Bi2 Ca2 Rh1 [#12]
functional: r2SCAN+rVV10
incompressibility: 52 GPa

Ge3 Ni5 Y1 [#62]
functional: r2SCAN meta-GGA
incompressibility: 160 GPa

Au2 In1 Mg3 [#123]
functional: r2SCAN meta-GGA
incompressibility: 66 GPa

B2 Ta1 V1 [#38]
functional: r2SCAN meta-GGA
incompressibility: 290 GPa

Y5P4O [I4]
functional: r2SCAN meta-GGA
incompressibility: 84 GPa

Ru1 Ti2 V2 [#139]
functional: r2SCAN meta-GGA
incompressibility: 148 GPa

Ag3 S4 Sb1 [#31]
functional: r2SCAN meta-GGA
incompressibility: 51 GPa

Cu3 Sb4 Tb3 [#220]
functional: r2SCAN meta-GGA
incompressibility: 84 GPa

Ag2NiInF7 weberite
functional: r2SCAN+U
incompressibility: 77 GPa

Al1 Ni1 Tm1 [#189]
functional: r2SCAN meta-GGA
incompressibility: 106 GPa

Cs2S2O8 (cesium peroxodisulfate) [#14]
functional: r2SCAN meta-GGA
incompressibility: 17 GPa

rock-salt ZnO [Fm-3m]
functional: r2SCAN meta-GGA
incompressibility: 193 GPa
experiment: bulk modulus = 191 GPa (powder, 300 K, X-ray P-V-T Birch-Murnaghan fit)

Co3 Sn2 Y1 [#191]
functional: r2SCAN meta-GGA
incompressibility: 113 GPa

Ga5 Nb1 Rh4 [#123]
functional: r2SCAN meta-GGA
incompressibility: 198 GPa

C8H4CuN2O4 [Pnma]
functional: r2SCAN+rVV10
incompressibility: 34 GPa

Ba3Mg2Al7 [R-3m]
functional: r2SCAN meta-GGA
incompressibility: 45 GPa